[PET-OMat-S (machine-learned potential)] Ag2MnGeTe4 (I-42m) (remark: not the ground state): cell volume per atom = 26.6 Å³ per atom
[SevenNet-0 (machine-learned potential)] ZrMoCN (R3m): cell volume per atom = 11.2 Å³ per atom
[DFT (PBEsol)] Sc3BAlN5 (Cm): cell volume per atom = 10.3 Å³ per atom
[PBEsol+D3(BJ)] ordered Sn0.75Si0.25 (P-4m2), +0.8% axial strain in the [110] direction: cell volume per atom = 30.4 Å³ per atom
[revPBE] MgTl2C2 (P-3m1): cell volume per atom = 18.4 Å³ per atom
[PET-OMAD-S (machine-learned potential)] HfTi3O8 (Cmmm), +1% uniaxial strain along [100]: cell volume per atom = 10.9 Å³ per atom
[DFT (PBE)] Ba3BPO7 (P63mc), +0.75% uniaxial strain along [0001]: cell volume per atom = 16.6 Å³ per atom
[EAM (force field)] Mg4Ag3Au (Im-3m), (001) in-plane biaxial strain of -2.25%: cell volume per atom = 19.6 Å³ per atom
[r2SCAN meta-GGA] AgGaO2 (I-42d): cell volume per atom = 13.6 Å³ per atom; vs measured: AgGaO2 (Pna21): volume 13.59 Å³/atom (293 K, diffraction)
[DFT (PBEsol)] NbNF (Cmmm): cell volume per atom = 12.6 Å³ per atom
[DFT (PBEsol)] MoCrAs4 (P2): cell volume per atom = 17.5 Å³ per atom
[MACE-MPA-0 (machine-learned potential)] TaNb4CN4 (P3m1): cell volume per atom = 11.1 Å³ per atom
[rev-vdW-DF2] WTaSe2Te2 (P3m1), at 2 gigapascals: cell volume per atom = 22.7 Å³ per atom
[AM05] stishovite (SiO2) (P4_2/mnm): cell volume per atom = 7.9 Å³ per atom; vs measured: volume 7.77 Å³/atom (diffraction)
[r2SCAN meta-GGA] zinc blende Si0.5Ge0.5, (001) in-plane biaxial strain of +1.5%: cell volume per atom = 21.7 Å³ per atom
[DFT (PBEsol)] SrMnSbF (P4/nmm), (001) in-plane biaxial strain of +0.75%: cell volume per atom = 20.9 Å³ per atom
[DFT (PBE)] Nb2F (Fmmm): cell volume per atom = 16.3 Å³ per atom
[MACE-MPA-0 (machine-learned potential)] Zr2Ge2TeO (P4mm): cell volume per atom = 18.7 Å³ per atom
[DFT (PBE)] Ni21Al2B6 (Fm-3m): cell volume per atom = 9.8 Å³ per atom
[DFT (PBEsol)] SnZn2S3 (P3m1): cell volume per atom = 22.7 Å³ per atom
[DFT (PBEsol)] FeB-type YNi: cell volume per atom = 19.3 Å³ per atom; vs measured: volume 20.34 Å³/atom (diffraction)
[GFN1-xTB (tight binding)] Al5P2As3 (I-4m2), +2% uniaxial strain along [100]: cell volume per atom = 21.7 Å³ per atom
[CHGNet 0.3.0+D3(BJ) (machine-learned potential)] CdI2-type MgI2, (0001) in-plane biaxial strain of -1.2%: cell volume per atom = 32.8 Å³ per atom; vs measured: unstrained MgI2 (P-3m1): volume 34.18 Å³/atom (150 K, diffraction)
[DFT (PBEsol)] anhydrite (CaSO4) (Cmcm), (001) in-plane biaxial strain of -1.6%: cell volume per atom = 12.3 Å³ per atom; vs measured: unstrained CaSO4 (Cmcm): volume 12.72 Å³/atom (diffraction)